Simulation summary

We ran r2SCAN+D3(BJ) on epsilon-tellurium tetraiodide (+1.5% uniaxial strain along [001]) and found that its atomic volume is 43.1 Å3/atom.
We ran PBEsol on CrIr3 (space group Pm-3m) and found that its atomic volume is 13.5 Å3/atom.
When Al$_2$CuNiRu$_2$ (space group P4mm, tetragonal) (at 20 GPa) is calculated with WC, the atomic volume is 11.6 Å3/atom.
We ran PET-OMat-S (machine-learned potential) on ZnS (zinc sulfide) (space group P6$_3$mc, hexagonal) (+1% biaxial strain in the (0001) plane) and found that its atomic volume is 20.5 Å3/atom. Measurements on unstrained ZnS (10-layer polytype, P63mc) find a volume of 19.76 Å³/atom (diffraction).
When Bi2Ir2O7 (space group Fd-3m) is calculated with r²SCAN, the atomic volume is 12.6 Å3/atom.
When InNi2Al (space group P4/mmm) is calculated with SevenNet-l3i5 (machine-learned potential), the atomic volume is 14.0 Å3/atom.
When GaSb (gallium antimonide) (space group Fm$\bar{3}$m, cubic) is calculated with PET-MAD-S 1.6 (machine-learned potential), the atomic volume is 23.6 Å3/atom.
When C$_{20}$H$_{16}$Br$_4$FeS$_8$Se$_8$ (space group P$\bar{1}$, triclinic) (-1% uniaxial strain along [010]) is calculated with rVV10, the atomic volume is 15.5 Å3/atom.
We ran vdW-DF-C09 on Sc3Pd2GaSn3 (space group P-6) and found that its atomic volume is 19.8 Å3/atom.
When HfNi4Zn (space group F-43m) is calculated with SOGGA, the atomic volume is 12.2 Å3/atom.
We ran r²SCAN on Cd$_2$Hg$_3$Te$_5$ (space group R$\bar{3}$m, rhombohedral) and found that its atomic volume is 28.4 Å3/atom.
When Ag2AuSn4 (space group C2/m) is calculated with r²SCAN, the atomic volume is 24.2 Å3/atom.
We ran PBEsol on RbCs$_2$SbF$_6$ (space group I4/m, tetragonal) and found that its atomic volume is 22.2 Å3/atom.
We ran PET-OMAD-S (machine-learned potential) on Y3Sc3Al2N8 (space group R3m) (-0.75% uniaxial strain along [1-100]) and found that its atomic volume is 11.5 Å3/atom.
When Mo$_2$CAs (space group Pmm2, orthorhombic) is calculated with OFR2, the atomic volume is 13.2 Å3/atom.
We ran SCAN+rVV10 on Sc$_4$SrCaO$_8$ (space group P$\bar{3}$1m, trigonal) and found that its atomic volume is 16.2 Å3/atom.
When Ga$_2$In$_2$P$_3$As (space group R3m, rhombohedral) is calculated with PET-OMAD-S (machine-learned potential), the atomic volume is 23.4 Å3/atom.
When FeNi3Pt4 (space group I4/mmm) is calculated with PBEsol, the atomic volume is 13.0 Å3/atom.
We ran r²SCAN on FeB$_4$ (iron tetraboride) (space group Pnnm, orthorhombic) and found that its atomic volume is 7.1 Å3/atom. In the lab, FeB4 (Pnnm) shows a volume of 7.28 Å³/atom (diffraction).
We ran MS-PBEl on GaAl4N2As3 (space group I-4m2) and found that its atomic volume is 17.1 Å3/atom.
When Lu2Sc6SbAs7 (space group Imm2) (+2% uniaxial strain along [010]) is calculated with PET-MAD-S 1.6 (machine-learned potential), the atomic volume is 21.9 Å3/atom.
We ran MACE-MPA-0 (machine-learned potential) on Y$_2$MgO$_4$ (space group Cmce, orthorhombic) and found that its atomic volume is 12.7 Å3/atom.
When Pb$_2$PtLaSi (space group I4mm, tetragonal) (+1.2% uniaxial strain along [110]) is calculated with optB88-vdW, the atomic volume is 26.0 Å3/atom.
When Heusler GaMnCo$_2$ (space group Fm$\bar{3}$m, cubic) (-2.4% uniaxial strain along [110]) is calculated with PBEsol, the atomic volume is 11.1 Å3/atom.
When TiWBa$_2$O$_6$ (space group Fm$\bar{3}$m, cubic) is calculated with TM, the atomic volume is 13.1 Å3/atom.
We ran PBEsol+D3(BJ) on SrBaO$_4$ (space group C2/m, monoclinic) (at 12 GPa) and found that its atomic volume is 13.2 Å3/atom.
When B11 AuTi (space group P4/nmm, tetragonal) (+1% biaxial strain in the (001) plane) is calculated with PET-OMat-S (machine-learned potential), the atomic volume is 17.3 Å3/atom. Experiment gives unstrained AuTi (Pm-3m) a volume of 17.23 Å³/atom (diffraction).
We ran SG4 on ZnLi$_2$Br$_2$I$_2$ (space group P1, triclinic) (+1% uniaxial strain along [010]) and found that its atomic volume is 30.7 Å3/atom.
When GaCr$_6$Ge (space group Pm$\bar{3}$, cubic) (+2.4% biaxial strain in the (001) plane) is calculated with MACE-MPA-0 (machine-learned potential), the atomic volume is 12.5 Å3/atom.
When Pd3TeSSe4 (space group P3m1) is calculated with rev-vdW-DF2, the atomic volume is 20.2 Å3/atom.
We ran PBEsol on Pd$_3$Au$_4$FeMn (space group P1, triclinic) and found that its atomic volume is 15.3 Å3/atom.
When VIn$_3$O$_7$ (space group R3m, rhombohedral) is calculated with r²SCAN, the atomic volume is 14.8 Å3/atom.